Calculated properties

HfSn₅N₈ (F4̄3m) was studied in PET-OMAD-S (machine-learned potential) (remark: without LO-TO splitting), where its highest zone-center phonon frequency equals 780 cm⁻¹. ordered ZnTe₀.₇₅S₀.₂₅ (P1) was studied in PET-OMAD-S (machine-learned potential), where its volume equals 25.7 Å³ per atom. Si₂GeO₆ (C2) (ε_biax = +2.4% in the (001) plane) was studied in PBE, where its mean electron effective mass equals 0.54 electron masses. Within AM05, MgAu3 (Pm-3m) (remark: doubtful) is found to have a mean Fermi velocity of 11.12 10⁵ m/s. Within r²SCAN+SOC, a free-standing 2D crystal of ordered Hf₀.₅Zr₀.₅Se₅ (under an in-plane biaxial strain of +1%) is found to have an ionization potential of 5.40 eV. κ-Fe₃AlC (ε_biax = -0.75% in the (110) plane) was studied in SevenNet-l3i5 (machine-learned potential), where its volume equals 10.5 Å³ per atom. Sc₂AlN₃ (R3) was studied in PBEsol, where its calculated smallest direct gap equals 2.096 eV. As measured, unstrained CsI (Pm-3m) has a band gap of 6.2 eV. NaCl-type cesium iodide (ε_biax = +3% in the (001) plane) was studied in PBE+D3(BJ)+SOC, where its calculated smallest direct gap equals 3.587 eV. BaTi₂O₅ (barium dititanate) (C2/m) (ε_biax = -3% in the (001) plane) was studied in PBE, where its longest distance from O to its first shell of neighbours equals 2.231 Å and its strain normal to the (001) plane equals 4.913 %. KYHf₂O₆ (P4/mmm) was studied in r²SCAN, where its mean electron effective mass equals 0.53 electron masses. Within SevenNet-l3i5 (machine-learned potential), LuCoGa₅ (P4/mmm) (uniaxial strain ∥ [001]: -1%) is found to have an energy relative to the unstrained cell of 0.488 meV/atom and a uniaxial stress, positive in tension of -0.911 GPa. When In0.5Ga0.5As (alloy) is measured, the band gap is 0.8 eV (polycrystal, 100 K, direct, n = 5e16 to 2.5e18 cm-3, photoconductivity). Within TPSS, ordered In₀.₅Ga₀.₅As (P3m1) is found to have a calculated band gap of 0.00 eV. Within HSE06@PBE, Sr₂ZrSnO₆ (P4mm) is found to have a calculated smallest direct gap of 4.793 eV. Fe₃InO₆ (R3) was studied in PBE, where its formation energy equals -1.29 eV per atom. Within PBE, DyCo₁₂Ga (Fm3̄c) is found to have a volume of 12.6 Å³ per atom. MgV₂O₆ (magnesium metavanadate) (C2/m) (under 10 GPa) was studied in PBE, where its mean electron effective mass equals 2.18 electron masses.